WTaRuNi [Pmmm] | HSE06 | volume 14.2 Å³ per atom
AlVO4 [F-43m] | LDA+U | volume 20.7 Å³ per atom
silicon carbide [I212121], under biaxial strain of +1% in the (001) plane | non-SCC DFTB (tight binding) | volume 12.3 Å³ per atom; vs experiment: unstrained SiC (R3m): volume 10.33 Å³/atom (diffraction)
HfTaCSb [P-6m2] | r2SCAN+D3(BJ)-ATM+SOC | volume 16.3 Å³ per atom
As4S3O [P1], under biaxial strain of -3% in the (001) plane | HSE06+D3(BJ) | volume 20.0 Å³ per atom
SrAg4Sb2 [R-3m] | MACE-MPA-0 (machine-learned potential) | volume 23.9 Å³ per atom; vs experiment: volume 23.19 Å³/atom (295 K, diffraction)
Ti3Nb3Al2C4 [P-3m1] | PBEsol | volume 12.8 Å³ per atom
MgHg3ZnTe5 [R3m], external pressure of 1.5 GPa | r2SCAN | volume 32.6 Å³ per atom
RuRh2Ga3 [P4/mmm] | LDA | volume 13.1 Å³ per atom
Hf2CuGa [Fm-3m] | PET-MAD-S 1.6 (machine-learned potential) | volume 17.2 Å³ per atom
La2AuAg3 [Pmm2], external pressure of 4 GPa | PBEsol | volume 22.0 Å³ per atom
Ga2AlSbAs2 [Cm] | LDA | volume 24.0 Å³ per atom
NbVMo2 [Imm2] | HSE06 | volume 15.4 Å³ per atom
Ta2W4Nb [R-3m] | PBEsol | volume 16.4 Å³ per atom
MgNi2Al [P4/mmm] | PBEsol | volume 12.5 Å³ per atom
Nb2CuC [P63/mmc] | PBEsol | volume 13.7 Å³ per atom
BiSbO3 [Pna21] | r2SCAN | volume 17.7 Å³ per atom
strontium zinc oxide [Pnma] | rigid-ion Morse (force field) | volume 13.9 Å³ per atom; vs experiment: volume 13.90 Å³/atom (diffraction)
K2TlVSe4 [I-42m], -1% uniaxial strain along [001] | HSE06 | volume 31.1 Å³ per atom
Sn2Hg3Se2Te3 [R3m] | r2SCAN | volume 27.8 Å³ per atom
InGa4Sb5 [R3m] | PBEsol | volume 29.7 Å³ per atom
zirconia [P42/nmc], ε_[001] = -2%, uniaxial | MS-B86bl | volume 11.4 Å³ per atom; vs experiment: unstrained ZrO2 (P42/nmc): volume 11.13 Å³/atom (diffraction)
Li3BiS4 [I-42m] | PBEsol | volume 21.9 Å³ per atom
Ga2NSb [Pmc21], ε_[100] = -1.2%, uniaxial | r2SCAN | volume 18.6 Å³ per atom
HgZn4SeTe4 [Cm], under biaxial strain of -0.75% in the (001) plane | r2SCAN | volume 28.3 Å³ per atom
Sr2ZnCd3Al2Si2 [C2] | r2SCAN | volume 22.3 Å³ per atom
Ba2LaAu [P4/mmm] | HSE06 | volume 41.5 Å³ per atom
Sb4O4SeS [Pm] | SCAN+rVV10 | volume 21.9 Å³ per atom
SrSn3Te3Se [Amm2] | PET-OMAD-S (machine-learned potential) | volume 31.3 Å³ per atom
BaTl2 [Imma] | SevenNet-l3i5 (machine-learned potential) | volume 35.7 Å³ per atom
Ga2AlP2As [P-3m1], external pressure of 6 GPa | MACE-MPA-0 (machine-learned potential) | volume 16.3 Å³ per atom
Mg3ZrAg4 [P4/mmm] | PBEsol | volume 18.3 Å³ per atom